WRuCo6 in P-6m2 by GGA-PBEsol -> density of states within about 0.2 eV of the Fermi level 1.105 states/eV per atom, spin polarisation near the Fermi level 13.02 %, largest spin moment on one atom 0.599 μB
ordered Si0.5Ge0.5 in P-6m2, biaxial ε∥ = +1.6%, (0001) plane by LDA (remark: doubtful: the gap is so narrow that the bands may be crossed or inverted) -> calculated band gap 0.14 eV [experiment: Si0.5Ge0.5 (alloy, amorphous): optical gap 1.45 eV (film, hydrogenated a-Si,Ge:H, about 50 at.% Ge, glow discharge, Tauc plot)]
NbVN2 in P-6m2 by GGA-PBEsol -> density of states within about 0.2 eV of the Fermi level 0.170 states/eV per atom, mean Fermi velocity 2.465 10⁵ m/s
Pd2B in I4/mcm by r²SCAN -> volume 11.7 Å³ per atom [experiment: Pd2B (Pnnm): volume 12.47 Å³/atom (diffraction)]
Th2CoAu3 in P-6m2 by MACE-MPA-0 (machine-learned potential) -> volume 22.2 Å³ per atom
PbTi2SiO6 in P4mm by GGA-PBEsol -> lowest optical phonon at the zone centre (negative if imaginary) -70.53 cm⁻¹
PbGe in F-43m by revTPSS -> calculated band gap 0.00 eV
W4GaAlC2 in P-6m2, +1% uniaxial strain along [0001] by GGA-PBEsol -> density of states within about 0.2 eV of the Fermi level 0.581 states/eV per atom, energy relative to the unstrained cell 0.799 meV/atom, uniaxial stress, positive in tension 1.809 GPa
AlCo in Pm-3m, keeping the HfCo lattice by GGA-PBEsol -> calculated band gap 0.00 eV
Pb2SSe in R-3m by GGA-PBEsol -> energy of formation -0.55 eV per atom
HfTa2TiO8 in Cmmm by HSE06 -> largest spin moment on one atom 0.886 μB
Al4P3As in Amm2, -3.6% biaxial strain in the (001) plane, other dimensions held by PET-OMat-S (machine-learned potential) -> energy relative to the unstrained cell 33.12 meV/atom, mean in-plane stress, positive in tension -7.378 GPa